Calculated properties

When Lu-doped wurtzite Al0.75Sc0.25N with Lu on 2.08% of cation sites (σ = 0, single SQS configuration, Al35Sc12LuN48) is calculated with LDA (remark: not checked against measurements), the a lattice parameter is 3.213 Å and the c-axis lattice parameter is 4.954 Å. We ran r2SCAN on wurtzite Al0.75Sc0.25N with Ca on 6.25% of the cation sites and compensating vacancies on 2.08% of the N sites (stress-free, one quasi-random Al33Sc12Ca3N47 cell) (remark: not checked against measurements) and found that its a lattice parameter is 3.280 Å and its c-axis lattice parameter is 4.980 Å. When rutile TiO2 with 1 Ti replaced by Sn in a supercell of 8 formula units ((110) epi film, biaxial strain -2%, SG C2/m, ideal rutile axes a ≤ b) is calculated with LDA (remark: not checked against measurements), the unit cell parameter a is 4.559 Å, the b lattice parameter is 4.559 Å, the c-axis lattice constant is 2.894 Å, the unit-cell volume per formula unit (V/Z) is 30.06 Å³ and the maximum absolute deviation of the lattice angles α, β, γ from 90° is 1.8 deg. When perovskite KTaO3 ((001) film at +3% biaxial strain, space group Amm2, pseudocubic axes a ≤ b) is calculated with r²SCAN+rVV10 (remark: not checked against measurements), the unit cell parameter a is 4.101 Å, the b lattice parameter is 4.101 Å, the c-axis lattice constant is 3.927 Å, the unit-cell volume per formula unit (V/Z) is 66.06 Å³ and the average cation–anion–cation bond angle between linked octahedra is 172.0 deg. When polar orthorhombic (Pca21) ZrO2 with Al on 6.25% of the cation sites and compensating vacancies on 1.56% of the O sites, with the dopants filling adjacent cation planes in turn, normal to the polar phase's b axis (stress-free, Zr30Al2O63 cell) is calculated with HSE06 (remark: not checked against measurements), the a lattice parameter is 5.274 Å, the unit-cell parameter b is 5.043 Å and the c-axis lattice parameter is 5.083 Å. We ran r2SCAN on YReB4 (space group Pbam) (axes c < a < b) and found that its unit-cell parameter a is 5.966 Å, its b-axis lattice constant is 11.538 Å and its c-axis lattice parameter is 3.608 Å. Experiment gives YReB4 (Pbam) a = 5.967, b = 11.544, c = 3.602 Å (single crystal, single-crystal X-ray diffraction, on the paper's own axes). We ran r²SCAN+rVV10 on In-substituted GaN in the zinc blende structure, with an In cation site fraction of 33.3% (σ = 0, single SQS configuration, Ga32In16N48) (remark: not checked against measurements) and found that its a lattice parameter is 4.651 Å. When the 8-formula-unit anatase TiO2 cell containing 4 Ga_Ti and 2 oxygen vacancies (V_O) (lowest-energy configuration found, zero stress, space group P1, axes of the ideal anatase cell with a ≤ b) is calculated with PBEsol (remark: not checked against measurements; the anatase cell is probably only metastable; the anatase cell is partly reconstructed), the unit cell parameter a is 3.383 Å, the b lattice parameter is 3.756 Å, the c-axis lattice constant is 10.047 Å, the unit-cell volume per formula unit (V/Z) is 31.90 Å³ and the maximum absolute deviation of the lattice angles α, β, γ from 90° is 1.6 deg. We ran r²SCAN+rVV10 on the 8-formula-unit anatase TiO2 supercell with 4 Ge substituted for Ti (stress-free P2221 structure, one SQS configuration, indexed on the ideal anatase cell with a ≤ b) (remark: not checked against measurements) and found that its unit cell parameter a is 3.724 Å, its b lattice parameter is 3.724 Å, its c-axis lattice constant is 9.403 Å and its unit-cell volume per formula unit (V/Z) is 32.61 Å³. We ran r2SCAN on polar o-ZrO2 with 12.5% of the cations replaced by Yb and 3.12% of the O sites left vacant as compensation (σ = 0, single SQS configuration, Zr28Yb4O62) (remark: not checked against measurements) and found that its a lattice parameter is 5.272 Å, its unit-cell parameter b is 5.112 Å and its c-axis lattice parameter is 5.139 Å. We ran r2SCAN on zinc blende GaN with Ca on 25% of the cation sites and Si on 25% of the cation sites (stress-free, one quasi-random Ga24Ca12Si12N48 cell) (remark: not checked against measurements) and found that its a lattice parameter is 4.598 Å. We ran LDA on rutile-type TiO2 with 2 substitutional Al on the Ti sublattice and 1 vacancy on the O sublattice per 8-formula-unit cell (most energetically favorable configuration examined, (101) film epitaxially constrained to the RuO2 lattice, symmetry P1, ideal rutile parent-cell axes) (remark: not checked against measurements) and found that its unit cell parameter a is 4.536 Å, its b lattice parameter is 4.431 Å, its c-axis lattice constant is 2.934 Å, its unit-cell volume per formula unit (V/Z) is 29.48 Å³ and its maximum absolute deviation of the lattice angles α, β, γ from 90° is 1.6 deg. We ran r²SCAN+rVV10 on La-substituted Ga0.75Sc0.25N in the zinc blende structure, with a La cation site fraction of 16.7% (σ = 0, single SQS configuration, Ga28Sc12La8N48) (remark: not checked against measurements) and found that its a lattice parameter is 4.745 Å. When polar o-HfO2 with 3.12% of the cations replaced by Sr and 1.56% of the O sites left vacant as compensation ((111) film, in-plane biaxial strain +3%, a single quasi-random Hf31SrO63 configuration) is calculated with r2SCAN (remark: not checked against measurements), the a lattice parameter is 5.341 Å, the unit-cell parameter b is 5.099 Å and the c-axis lattice parameter is 5.129 Å. We ran r2SCAN on a random wurtzite Ga0.25In0.75N alloy and found that its a0 is 3.454 Å, its lattice constant c is 5.585 Å, its mean Ga-N bond distance is 1.980 Å and its mean In-N bond distance is 2.155 Å. We ran PBEsol on La/Al co-doped SrTiO3 perovskite (1 La replacing Sr and 1 Al replacing Ti per 4 f.u.) (lowest-energy configuration found, (001) film under -1% biaxial strain, space group P2, pseudocubic axes with a ≤ b) (remark: not checked against measurements; for one orientation of the dopants) and found that its unit cell parameter a is 3.821 Å, its b lattice parameter is 3.821 Å, its c-axis lattice constant is 3.907 Å, its unit-cell volume per formula unit (V/Z) is 57.05 Å³ and its average cation–anion–cation bond angle between linked octahedra is 170.8 deg. When layered hexagonal Al0.83Sc0.17N doped with 4.17 cat% Lu, held flat (σ = 0, single SQS configuration, Al38Sc8Lu2N48) is calculated with r2SCAN (remark: not checked against measurements), the a lattice parameter is 3.387 Å and the c-axis lattice parameter is 4.266 Å. We ran r2SCAN on polar orthorhombic (Pca21) Hf0.5Zr0.5O2 with uncompensated vacancies on 3.12% of the O sites ((111) film at -2% biaxial strain, one quasi-random Hf16Zr16O62 cell) (remark: not checked against measurements) and found that its a lattice parameter is 5.213 Å, its unit-cell parameter b is 5.020 Å and its c-axis lattice parameter is 5.025 Å. We ran LDA on B-doped wurtzite GaN with B on 8.33% of cation sites ((0001) film, in-plane biaxial strain 0%, a single quasi-random Ga44B4N48 configuration) (remark: not checked against measurements) and found that its a lattice parameter is 3.101 Å and its c-axis lattice parameter is 5.059 Å. We ran r2SCAN on rock-salt AlN co-doped with 16.7 at.% Mg and 16.7 at.% Ti (cation basis) (σ = 0, single SQS configuration, Al32Mg8Ti8N48) (remark: not checked against measurements) and found that its a lattice parameter is 4.122 Å. We ran r2SCAN on LaAuSb2 (space group P4/nmm) (remark: without dispersion, so weakly bound layers or chains may lie too far apart) and found that its unit-cell parameter a is 4.452 Å and its c-axis lattice parameter is 10.698 Å. In experiments on LaAuSb2 (P4/nmm), a = 4.436, c = 10.432 Å (diffraction). We ran PBEsol on rock salt ZnO with Sr on 4.17% of the cation sites (stress-free, one quasi-random Zn46Sr2O48 cell) (remark: not checked against measurements) and found that its a lattice parameter is 4.305 Å. We ran PBEsol on layered hexagonal AlN doped with 41.7 cat% Sc, held flat (lattice-matched in plane to wurtzite (0001), biaxially strained by +2%, one SQS supercell (Al28Sc20N48)) (remark: not checked against measurements) and found that its a lattice parameter is 3.385 Å and its c-axis lattice parameter is 4.377 Å. When Nb3Be2 (space group P4/mbm, No. 127) is calculated with PBEsol, the unit-cell parameter a is 6.4561 Å and the c-axis lattice parameter is 3.3325 Å. Measurements on it find a = 6.5, c = 3.36 Å. When polar o-phase (Pca21) HfO2 containing uncompensated O vacancies at a site concentration of 6.25% (σ = 0, Hf32O60 supercell) is calculated with r²SCAN+rVV10 (remark: not checked against measurements), the a lattice parameter is 5.234 Å, the unit-cell parameter b is 5.011 Å and the c-axis lattice parameter is 5.002 Å. When Sc-doped wurtzite AlN with Sc on 25% of cation sites ((0001) film, in-plane biaxial strain -1%, a single quasi-random Al36Sc12N48 configuration) is calculated with LDA (remark: not checked against measurements), the a lattice parameter is 3.171 Å and the c-axis lattice parameter is 4.997 Å. We ran r2SCAN on Be-doped wurtzite Zn0.67Mg0.33O with Be on 8.33% of cation sites (σ = 0, single SQS configuration, Zn28Mg16Be4O48) (remark: not checked against measurements) and found that its a lattice parameter is 3.203 Å and its c-axis lattice parameter is 5.097 Å. We ran PBEsol on Li2MgTl (space group Fm-3m) and found that its unit-cell parameter a is 6.674 Å. Experimentally, it has a = 6.796 Å (diffraction). We ran PBEsol on HfO2 in the polar orthorhombic Pca2_1 structure with La replacing 6.25% and Gd replacing 6.25% of the cations, charge-balanced by vacancies on 3.12% of the O sites (σ = 0, single SQS configuration, Hf28La2Gd2O62) (remark: not checked against measurements) and found that its a lattice parameter is 5.237 Å, its unit-cell parameter b is 5.090 Å and its c-axis lattice parameter is 5.132 Å. When rock salt-type ZnO:Cd (8.33% of cations) (σ = 0, single SQS configuration, Zn44Cd4O48) is calculated with r²SCAN+rVV10 (remark: not checked against measurements), the a lattice parameter is 4.295 Å. When wurtzite AlN with Ca on 8.33% of the cation sites and Sn on 8.33% of the cation sites (stress-free, one quasi-random Al40Ca4Sn4N48 cell) is calculated with r2SCAN (remark: not checked against measurements), the a lattice parameter is 3.195 Å and the c-axis lattice parameter is 5.098 Å. We ran PBEsol on polar o-ZrO2 with 3.12% of the cations replaced by Ba and 1.56% of the O sites left vacant as compensation ((001) film, in-plane biaxial strain +1%, a single quasi-random Zr31BaO63 configuration) (remark: not checked against measurements) and found that its a lattice parameter is 5.329 Å, its unit-cell parameter b is 5.103 Å and its c-axis lattice parameter is 5.066 Å.